First-principles data

boron nitride (BN) (space group P-6m2), 2D sheet, 2L | r2SCAN meta-GGA | computed smallest direct gap: 5.260 eV; vs observed: BN (hexagonal (layered), P63/mmc): smallest direct gap 6.42 eV (film, 300 K, photocurrent excitation spectroscopy)
3R-molybdenum diselenide, 2D sheet, 1-layer slab | LDA+SOC | electron affinity: 4.03 eV
Al4TeSe2S (space group P3m1), iodine atom occupying a selenium lattice site (ISe) (site 2 of 2), 1 in every 8 substituted | PBE+D3 (remark: doubtful: the moment doesn't fit the electron count, so bands are partly filled on this k-mesh) | net spin moment of the cell: 0.778 μB | largest spin moment on one atom: 0.036 μB
In6Se5S (space group Cm), 2D sheet, 2L | PBE0@PBE (remark: doubtful) | ionization energy: 6.48 eV
Zr4C3N (space group R-3m), sulfur atom occupying a nitrogen lattice site (SN), 1 in every 4 substituted | DFT (PBEsol) | lattice constant a: 3.318 Å | lattice constant c: 32.44 Å | mean distance from the doped site to its 6 nearest neighbours: 2.485 Å | change in volume per atom: 2.745 %
(100) Rb4PCl surface (space group Pmn21), 8.0 Å thick film | DFT (PBE) (remark: doubtful: it includes the strain energy of another functional's geometry) | surface energy: 0.26 J/m2
Cu-Ni compound CuNi3, (111) thin film, ~8 Å thick, outermost Cu replaced by Ag | r2SCAN meta-GGA | net magnetic moment: 0.47 μB/atom
InAlAsSb (space group Pm) | r2SCAN meta-GGA (remark: doubtful: the gap is so narrow that the bands may be crossed or inverted) | computed band gap: 0.12 eV
InGaAl2Se6 (indium gallium aluminum selenide) (space group P1), titanium atom occupying an aluminum lattice site (TiAl) (site 1 of 2), with 16.7% titanium | DFT (PBE) | computed widest gap near the Fermi level: 0.892 eV | computed gap between filled and empty levels: 0.183 eV
Pt-Cu compound PtCu4 (space group R-3m) | DFT (PBEsol) (remark: without LO-TO splitting) | highest zone-center phonon frequency: 265 cm-1
AlYO3 (aluminum yttrium oxide) (space group P3m1), (11-20) slab, 6.6 Å thick film | DFT (PBEsol) | surface energy: 0.34 J/m2
TiCr3Fe4S8 (space group P-3m1) | SevenNet-l3i5 (machine-learned potential) (remark: not the ground state; doubtful: it relaxed to a cell whose proportions differ from the given one's by over 8%) | formation energy: -0.48 eV/atom
In2AlN3 (indium aluminum nitride) (space group Imm2), (010) slab, 10.2 Å thick film | DFT (PBEsol) | ionization energy: 5.16 eV
fluorite CdF2 (space group Fm-3m) | HSE06 hybrid DFT | computed widest gap near the Fermi level: 4.970 eV | computed gap between filled and empty levels: 4.970 eV; vs observed: band gap 8.0 eV (cubic fluorite)
CsGaS2-mC16 (space group C2/c), neutral sulfur vacancy (VS), pure-element reservoirs, 32-atom supercell | r2SCAN meta-GGA | formation energy: 2.68 eV
Ag2PdO2 (silver palladium oxide) (space group Immm), (010) slab, 6.8 Å thick film | r2SCAN meta-GGA | mean distance to the nearest neighbour: 2.137 Å | distance between the film's outermost nuclei: 4.671 Å | shortest distance between two atoms: 2.037 Å